{"compound": "sursassite Mn₂Al₃Si₃O₁₁(OH)₃", "method": "vdW-DF-cx", "spin moment of Mn [μB]": 4.15}
{"compound": "Ag5 Cs1 Te3", "space_group": "P4₂/mnm", "experiment": "a = 14.672, c = 4.601 Å (diffraction)", "method": "r2SCAN+D4", "lattice constant a [Å]": 14.679, "lattice constant c [Å]": 4.564}
{"compound": "Ag2 K1 S3 Sb1", "space_group": "P1̄", "system": "at the r²SCAN equilibrium geometry", "method": "PBE0", "computed band gap [eV]": 3.28}
{"compound": "Dy-211 (BaDy₂CuO₅)", "method": "HSEsol", "remark": "4f levels left out", "computed least direct gap [eV]": 3.68}